First-principles data

LAK gives tetragonal CsSnClBr2 in P4/mmm a calculated smallest direct gap of 1.062 eV. In the lab, CsSnClBr2 (alloy, Pm-3m) shows a band gap of 2.1 eV (diffuse reflectance).
DFT-PBE predicts that Cu4SbAs in P4mm (+0.75% biaxial strain in the (001) plane) has a lattice constant a of 3.963 Å, a lattice constant c of 6.000 Å, a density of 7.945 g/cm³, a mean distance to the nearest neighbour of 2.546 Å, a shortest distance from Cu to its first shell of neighbours of 2.534 Å and a longest distance from Cu to its first shell of neighbours of 2.804 Å.
DFT-PBEsol gives orthorhombic EuZnGe in Immm a lattice constant a of 4.254 Å, a lattice constant b of 7.436 Å, a lattice constant c of 8.100 Å, a density of 7.516 g/cm³ and a mean distance to the nearest neighbour of 2.698 Å.
PW91 predicts that an isolated sheet of ordered Mg0.5Zn0.5Cl2 (remark: doubtful: it includes the strain energy of another functional's geometry) has a formation energy of -1.55 eV per atom.
DFT-r2SCAN predicts that rhombohedral CaZnO2 in R3m has a calculated smallest direct gap of 2.091 eV.
DFT-PBEsol gives trigonal CdSnSb2 in P3m1 a density of states within about 0.2 eV of the Fermi level of 0.271 states/eV per atom.
optB88-vdW gives Te3MoO12 in R-3 (-0.5% biaxial strain in the (0001) plane) (remark: doubtful) a hole mass (harmonic mean over directions) of 2.072 m_e.
DFT-PBEsol gives Ga2S3 in R-3c (+3.6% biaxial strain in the (0001) plane) an energy relative to the unstrained cell of 26.98 meV/atom and a mean in-plane stress, positive in tension of 6.356 GPa.
DFT-PBE gives LiInTaP3 in Ama2 a density of states within about 0.4 eV of the Fermi level of 0.340 states/eV per atom.
r²SCAN+rVV10 predicts that C14 HfAl2 in P63/mmc (+1.6% biaxial strain in the (0001) plane) has a density of states within about 0.4 eV of the Fermi level of 0.335 states/eV per atom.
DFT-PBEsol predicts that rhombohedral ordered ZnSn0.5Ge0.5O3 in R3 (-1.6% (0001) biaxial strain) has a lattice constant a of 5.078 Å, a lattice constant c of 13.79 Å, a density of 6.766 g/cm³, a mean distance to the nearest neighbour of 1.930 Å, a shortest distance from Zn to its first shell of neighbours of 1.962 Å and a longest distance from Zn to its first shell of neighbours of 1.979 Å.
r²SCAN+SOC predicts that orthorhombic Li7Sn2 in Cmmm has a calculated band gap of 0.00 eV.
rigid-ion Morse (force field) predicts that rhombohedral ScAlO3 in R3c (under uniaxial strain of +3.6% in the [11-20] direction) has a volume of 10.2 Å³ per atom. Experiment gives unstrained ScAlO3 (Pnma) a volume of 9.30 Å³/atom (283 K, diffraction).
optB88-vdW gives tetragonal Ca4PBiO in I4mm (+1% (100) biaxial strain) a volume of 24.7 Å³ per atom.
PET-MAD-S 1.6 (machine-learned potential) gives trigonal ordered Mg2Ge0.5Si0.5O4 in P3m1 (under uniaxial strain of -0.8% in the [0001] direction) an energy relative to the unstrained cell of 0.670 meV/atom and a uniaxial stress, positive in tension of -2.485 GPa.
rev-vdW-DF2 gives MoPtSe4 in P-6m2 a density of 8.026 g/cm³, a mean distance to the nearest neighbour of 2.558 Å, a lattice constant a of 3.381 Å, a lattice constant c of 12.69 Å and a mean distance from the Pt site to its 6 nearest neighbours of 2.559 Å.